How well do first-principles methods describe CuVO(SeO3)2 (P21/c)?

Volume: expt.: 13.36 Å³/atom (diffraction) | calculated: r2SCAN+U+rVV10 13.04 Å³/atom; r2SCAN+U 13.61 Å³/atom; r2SCAN+rVV10 13.03 Å³/atom